{"compound": "MnP-type PtGe", "space_group": "Pnma", "method": "GGA-PBE", "E_form [eV per atom]": -0.46, "expt.": "formation enthalpy = -91 kJ/mol, or -0.47 eV per atom (by direct synthesis calorimetry)"}
{"compound": "YPt5", "space_group": "P6/mmm", "method": "DFT-LDA", "density of states within about 0.4 eV of the Fermi energy [states/eV per atom]": 0.664}
{"compound": "Al2GaP2As (11-20) surface", "space_group": "P3m1", "system": "5.9 Å film", "method": "GGA-PBEsol", "IP [eV]": 5.50}
{"compound": "Ba4F4I3Cl", "space_group": "I4mm", "method": "SevenNet-l3i5 (machine-learned potential)", "E_form [eV per atom]": -3.05}
{"compound": "infinite-layer CaCuO2", "system": "neutral point defect V(O), 32-atom cell, from the pure elements", "method": "GGA-PBEsol", "formation energy [eV]": 2.48}
{"compound": "LaNi2B2C (100) surface", "space_group": "I4/mmm", "system": "7.6 Å film", "method": "GGA-PBE", "surface energy [J m-2]": 1.65}
{"compound": "Zr6C2PN", "space_group": "R3", "method": "PET-OMAD-S (machine-learned potential)", "E_form [eV per atom]": -1.04}
{"compound": "LaYAl2O6", "space_group": "R32", "system": "neutral point defect La(Y), 40-atom cell, from the pure elements", "method": "GGA-PBEsol", "remark": "doubtful: it includes the strain energy of another functional's geometry", "formation energy [eV]": -0.16}